Simulation summary

Mg2PdO4 in Imma, no. 74 was studied in r²SCAN, where its total magnetic moment per atom equals 0.00 Bohr magnetons per atom. Within r²SCAN, Ca2CoFe2N3 in Cc is found to have an E_f of -0.58 eV/atom. Fe2SeS2 in P1 was studied in r²SCAN+rVV10, where its total magnetic moment per atom equals 0.00 Bohr magnetons per atom. Within r²SCAN+rVV10, Co2NbMoS6 in C2/m, no. 12 is found to have a theoretical density of 5.10 g/cm^3, an energy above the lowest-energy combination of other phases of 20 meV atom⁻¹, a crystal binding energy relative to isolated atoms of 5.01 eV/atom and an electronic density of states at the Fermi level N(EF) of 0.22 per eV per atom. BaOsO3 in P63/mmc, no. 194 was studied in GGA-PBEsol, where its cell volume per atom equals 13.4 Å³/atom. Within HSE, CmSI in R-3m, no. 166 is found to have a computed Eg^dir of 3.48 eV. a CsCuTe3(010) slab in C2/c, no. 15 was studied in r²SCAN+rVV10, where its ionization potential (IP) equals 3.74 eV. HgZnAs4 in C2, no. 5 was studied in r²SCAN+rVV10, where its bulk modulus K equals 44 GPa. a Fr3KPt2BiSb3(20-1) slab in Pm, no. 6 was studied in r²SCAN+rVV10 (remark: may be polar), where its surface formation energy equals 0.33 J/m^2. Within r²SCAN+DMFT at 600 K with a fixed double counting, paramagnetic, ZrFe2Ge2 in I4/mmm, no. 139 (double counting: fixed, bands: r2scan, kelvin: 600) is found to have an Eg (DMFT, paramagnetic) of 0.0 eV and a largest dynamically screened local magnetic moment along a single axis in the paramagnetic phase (DMFT) of 1.54 μB. Within r²SCAN, a BiGaO3(010) slab in Pnma, no. 62 (remark: may be polar) is found to have a surface formation energy of 1.10 J/m^2. Experimentally, Ca2SiO4 (P21/c) has a formation enthalpy of -2308 kJ/mol (powder, 298 K, high-temperature oxide melt solution calorimetry). Within r²SCAN, K2NiF4-type Ca2SiO4 in I4/mmm is found to have an E_f of -3.17 eV/atom. Ti4Mn2InAl in P-4m2, no. 115 (double counting: fixed, bands: pbesol, kelvin: 600) was studied in PBEsol+DMFT at 600 K with a fixed double counting, where its percentage of magnetic-ion-derived states at the poorer edge of the DMFT gap Eg, reported as 0 if Eg is zero or set by a wide band equals 0.00 %. K7P3 in P63/mmc, no. 194 was studied in HSE, where its computed energy band gap equals 0.55 eV. ScCr2As2 in P-3m1 was studied in r²SCAN+rVV10, where its theoretical density equals 5.39 g/cm^3, its energy above the lowest-energy combination of other phases equals 135 meV atom⁻¹, its crystal binding energy relative to isolated atoms equals 4.24 eV/atom and its electronic density of states at the Fermi level N(EF) equals 0.55 per eV per atom. Within HSE, Ag2O in Fd-3m, no. 227 is found to have a total magnetic moment per atom of 0.00 Bohr magnetons per atom. YCu3CrTc3O12 in R-3 was studied in r²SCAN+U+rVV10, where its largest site-resolved magnetic moment equals 2.34 μB, its magnetization equals 0.17 T and its E(lowest non-FM order) − E(FM) equals -169.5 meV per magnetic atom. Cs3Mn3InAsF9 in C222, no. 21 was studied in r²SCAN, where its E_f equals -2.60 eV/atom. Within r²SCAN, CaMgNb2O6 in P42/nmc, no. 137 is found to have a total magnetic moment per atom of 0.00 Bohr magnetons per atom. Within r²SCAN+rVV10, Ga4GeSb2Se in I-42m is found to have a total magnetic moment per atom of 0.00 Bohr magnetons per atom. MAX-phase V2GaN was studied in r²SCAN, where its E_f equals -0.86 eV/atom. Ti4Fe2AlC5 in P63/mmc, no. 194 was studied in r²SCAN, where its total magnetic moment per atom equals 0.00 Bohr magnetons per atom. LaMgGaTe4 in Ama2 was studied in r²SCAN, where its ion-clamped dielectric constant (r²SCAN) equals 8.67. a TaNbMn4Sn2(112) slab in P4/mmm, no. 123 was studied in r²SCAN, where its surface formation energy equals 1.42 J/m^2.